{"compound": "(110)-oriented zinc blende Si0.5Ge0.5 surface", "system": "7.9 Å slab, dangling bonds saturated with H", "method": "DFT (PBEsol)", "VBM depth below vacuum [eV]": 4.56}
{"compound": "Sb2O3", "space_group": "Pccn", "system": "(001) surface, 8.1 Å film", "method": "DFT (PBEsol)", "VBM depth below vacuum [eV]": 5.78}
{"compound": "(001)-oriented KNa2SbS4 surface", "space_group": "I-42m, #121", "system": "d_slab = 11.7 Å", "method": "DFT (r2SCAN)", "VBM depth below vacuum [eV]": 6.44}
{"compound": "4H-SiC", "space_group": "P63mc", "system": "(10-10) surface, 5.4 Å film, hydrogen-capped", "method": "AM05", "VBM depth below vacuum [eV]": 5.03}
{"compound": "(010)-oriented In2GaAl3P3As3 surface", "space_group": "Cm, #8", "system": "d_slab = 6.1 Å", "method": "DFT (r2SCAN)", "VBM depth below vacuum [eV]": 5.48}
{"compound": "brookite TiO2", "space_group": "Pbca", "system": "(010) surface, 4.6 Å film", "method": "DFT (PBE)", "VBM depth below vacuum [eV]": 8.07, "lab value": "TiO2 (anatase, I41/amd): ionisation energy = 7.3 eV (valence band maximum relative to vacuum)"}
{"compound": "(110)-oriented zinc blende AlSb surface", "system": "d_slab = 6.6 Å", "method": "HSE06@PBE", "VBM depth below vacuum [eV]": 5.25, "lab value": "ionisation energy = 5.22 eV ((110) face)"}
{"compound": "(010)-oriented AlInGa4As6 surface", "space_group": "Cm, #8", "system": "d_slab = 18.2 Å", "method": "DFT (PBEsol)", "VBM depth below vacuum [eV]": 5.00}